Computed values

When beta-strontium carbodiimide is calculated with BLYP, the lattice constant a is 4.044 Å and the lattice constant c is 15.286 Å. When it is measured, a = 3.973, c = 15.028 Å (293 K, diffraction).

We ran LAK on chalcopyrite copper indium selenide (I-42d) and found that its lattice constant a is 5.914 Å and its lattice constant c is 11.863 Å. Measurements on it find a = 5.782, c = 11.564 Å (chalcopyrite).

When fcc copper is calculated with PBEsol, Reuss's bound at 300 K, on the crystal relaxed again in that, the bulk modulus is 158 GPa. When it is measured, the bulk modulus is 133 GPa (typical textbook value).

We ran DFT (PBE) on indium monoiodide (Cmcm) and found that its energy of formation is -0.48 eV per atom. Experiment gives it a formation enthalpy of -116.3 kJ/mol (298 K).

We ran rev-vdW-DF2 on hydroxyl topaz (Al2H2O6Si) (Pnma) and found that its isotropic shear modulus is 102 GPa, its isotropic Young's modulus is 251 GPa, its isotropic Poisson's ratio is 0.228, its elastic constant C11 is 330 GPa, its elastic constant C12 is 78.6 GPa and its elastic constant C13 is 119 GPa.

When AlH3 (R-3c) is calculated with DFT-LDA, the energy of formation is -0.13 eV per atom. Measurements on it find a formation enthalpy of -12 kJ/mol (298 K, calorimetry).

We ran DFT (PBE) on Ti2CS (P63/mmc) and found that its bulk modulus is 180 GPa. In the lab, it shows a bulk modulus of 191 GPa (powder, 298 K, high-pressure XRD).

When CaB6 (Pm-3m) is calculated with vdW-DF2, the energy of formation is -0.48 eV per atom. Experimentally, it has a formation enthalpy of -28.6 kcal/mol (298 K).